Ge₄SiSe₆ (Cc) by HSE06, with r²SCAN's spin-orbit correction → calculated absorber energy bandgap (E_g) in the photodiode 1.71 eV
GaAlO₃ (Pna2₁) by r²SCAN+rVV10 → average volume per atom 9.6 Å^3/atom
Li2Sr2Ge3 (Cmcm) by GGA-PBEsol → shear modulus 29 GPa, elastic modulus (E) 70 GPa
Nb13Pd3 (Amm2) by r²SCAN → ρ_calc 9.09 g/cm^3, energy relative to competing phases 35 meV per atom, E_coh 6.08 eV/atom, density of states at the Fermi level 0.84 per eV per atom
Zn₃Ta₂O₈ (C2/c), (110) facet by r²SCAN → ionisation energy 7.49 eV
Sr₂AuSb (Fm3̄m) by r²SCAN+rVV10 → enthalpy of formation -1.06 eV/atom
dolomite-type MgSn(BO₃)₂ by r²SCAN → ion-clamped dielectric constant (r²SCAN) 3.17
NiAuIn₄ (P4/mmm), (001) facet, without spin polarization by r²SCAN → work function φ 4.37 eV
ordered K₁.₅Na₀.₅FeO₄ (P3̄m1) by r²SCAN+U+rVV10 → B_0 39 GPa
Ca₃Al₂O₆ (R3̄) by r²SCAN → calculated band gap 4.25 eV
Ni₆ZnSb (P6̄m2) by r²SCAN (remark: the magnetic order is undecided) → site magnetic moment (max.) 0.32 μB, volume magnetization μ_0M 0.00 T, unsigned degree of spin polarisation at E_F 0.00 %, lowest energy among non-FM spin configurations, referenced to FM -4 meV per magnetic atom
Mg₂Al₂S₅ (P3̄m1) by HSE → calculated smallest direct gap 3.14 eV
tetragonal SnP by r²SCAN → B_0 66 GPa
ThCo₂Ni₃ (Cmmm) by GGA-PBEsol → average phonon-limited current spin polarization 52 %, maximum spin polarization of the phonon-limited current over all directions 53 %, magnitude of the mean phonon-limited current spin polarization 52 %, phonon-limited electrical resistivity at 300 K in the lowest-resistivity direction 22.17 μΩ-cm
Mg3In2Se6 (R-3m), temperature: 300 by r²SCAN+rVV10 → mean κ_lat at 300 K with no phonon–isotope scattering (r2SCAN phonon BTE) 3.27 W m-1 K-1, four-phonon contribution to the total scattering rate of heat-carrying phonons at 300 K (BTE, r2SCAN) 14.5 %, Λ_50 at 300 K (phonon BTE, r2SCAN) 27.3 nm
CaHgO2 (R-3m) by a thermal average over PBEsol's bands (fitted to HSE06's, with spin-orbit coupling) → HSE06 conductivity effective mass of electrons 0.671 m_e
NaInP₂Se₆ (P3̄1c) by r²SCAN → magnetic moment 0.00 Bohr magnetons per atom
La₂Zn₂O₅ (Pnma) by r²SCAN → enthalpy of formation -2.72 eV/atom
Cs₂BaBr₄ (I4̄2d) by r²SCAN+rVV10 → magnetic moment 0.00 Bohr magnetons per atom
SrCu4As2 (R-3m) by r²SCAN+rVV10 → average volume per atom 16.6 Å^3/atom [observed: volume = 17.08 Å³/atom (diffraction)]
Na₄AgF₅ (Immm), (010) facet by r²SCAN → surface energy σ 0.33 J m-2
YRhGe2 (Cmcm) by r²SCAN → magnetic moment 0.00 Bohr magnetons per atom
theta-Ni₂Si (P6₃/mmc) by r²SCAN → shear modulus 68 GPa, elastic modulus (E) 185 GPa [observed: Ni2Si (Pnma): Young's modulus = 160.88 GPa]
Zn₂OSe (I4̄2d) by TASK → calculated energy difference ΔE_g between the smallest direct and fundamental band gaps in TASK 0.00 eV
ZrSnSe₄ (P3̄m1), temperature: 900, bands: hse06, carriers: electrons, doping: 19 by AMSET without the carriers' screening of phonons (r²SCAN's bands fitted to HSE06's, with spin-orbit coupling) → AMSET thermopower at n = 10¹⁹ cm⁻³ and T = 900 K -450 μV K⁻¹, maximum n-type power factor at 900 K (AMSET) 15.2 μW/(cm K²), n-type PF_max at 900 K (AMSET, best axis) 22.5 μW/(cm K²), thermoelectric power factor (PF) anisotropy ratio, best/worst axis, with electron doping optimised for the best axis (AMSET, T = 900 K) 19.2, peak n-type ZT at 900 K with an assumed lattice thermal conductivity 0.80
ZrGa₄C₄ (P3̄m1), (0001) facet by r²SCAN → surface energy σ 0.48 J m-2
MgCd₂Te₃ (Imm2), temperature: 300 by HSE → largest principal value of the lattice thermal conductivity tensor at 300 K (HSE06, phonon BTE) 5.88 W m-1 K-1, HSE06-BTE average κ_lat at 300 K with no isotope scattering 5.61 W m-1 K-1, Γ_4ph/Γ_total of heat-carrying modes (300 K, BTE, HSE06) 19.5 %, HSE06 BTE mean free path Λ_50 at 50% thermal conductivity accumulation at 300 K 197.3 nm, phonon thermal conductivity along a at 300 K from the BTE with HSE06 force constants 5.88 W m-1 K-1, bb component of the lattice thermal conductivity tensor at 300 K (BTE with HSE06 force constants) 5.15 W m-1 K-1
CuMg₂AlSe₄ (I4̄2m) by HSE → calculated band gap 2.72 eV
Nb₅Rh (Cmmm), wavelength: 633, thickness: 10 by PBEsol, from the optical spectrum → plasma frequency of the conduction electrons 5.81 eV
NiAsO₃ (P1) by Boltzmann equation in r²SCAN+U (remark: without scattering by spins) → r2SCAN+U anisotropy ratio (max/min) of the lattice thermal conductivity at 300 K 2.26, smallest principal value of the r2SCAN+U lattice thermal conductivity tensor at 300 K 4.02 W m-1 K-1, Tr(κ_ph)/3 at 300 K from the phonon Boltzmann equation at the r2SCAN+U level 6.56 W m-1 K-1
MgMnTiO4 (Imma), (110) surface by r²SCAN → ionisation energy 3.77 eV
Cu₂HgSiS₄ (I4̄2m) by HSE → calculated smallest direct gap 1.59 eV